Computed values

PBE+D4 run on Al₃P₂As [P3m1, #156], -0.75% uniaxial strain along [1-100] finished: calculated lowest direct bandgap = 1.782 eV
r2SCAN0 run on wurtzite GaN [P63mc] finished: calculated lowest direct bandgap = 4.222 eV [observed: band gap 3.39 eV (300 K)]
HSE06@PBE run on HfZrGe₂O₈ [P422, #89], +1.2% biaxial strain in the (001) plane finished: calculated lowest direct bandgap = 5.696 eV
HSE06@PBE run on CuAu-ordered InGaP₂, +1.5% uniaxial strain along [110], other dimensions held finished: calculated lowest direct bandgap = 1.617 eV [observed: unstrained InGaP2 (alloy, F-43m): band gap 1.9 eV (295 K)]
WC run on elpasolite Cs₂LiLuCl₆ finished: calculated lowest direct bandgap = 5.069 eV
PBE0 run on Ba₄Nb₂O₉ [P6₃/m, #176], +2.4% biaxial strain in the (0001) plane, other dimensions held finished: calculated lowest direct bandgap = 5.888 eV
LDA run on 2H-tungsten diselenide, at 2 GPa finished: calculated lowest direct bandgap = 1.649 eV [observed: WSe2 (P63/mmc): smallest direct gap 1.69 eV (as the energy of the A exciton, extrapolated to 0 K, by reflectance contrast spectroscopy, on a flake 20 nm thick)]
HSE06 run on Cd₂Ge₂N₃Cl₃ [R3, #146] finished: calculated lowest direct bandgap = 2.296 eV
HSE06 run on BTO [Amm2, #38], at 3 GPa finished: calculated lowest direct bandgap = 4.118 eV [observed: BaTiO3 (P4mm) at ambient pressure: smallest direct gap 3.05 eV (298 K, optical absorption)]
HSE06@PBE run on Cd4ZnSe5 [Imm2] finished: calculated lowest direct bandgap = 1.351 eV
PBE0 run on hexagonal LaBr3 [P63/m] finished: calculated lowest direct bandgap = 5.340 eV [observed: band gap 5.3 eV]
rev-vdW-DF2 run on Sn2SSe3 [P3m1] finished: calculated lowest direct bandgap = 0.524 eV